SrSi6N8 (Imm2); r²SCAN; computed band gap 3.70 eV [lab value: band gap = 3.6 eV (powder, diffuse reflectance edge)]
BaLa2O4 (Pnma); HSE06; computed band gap 4.55 eV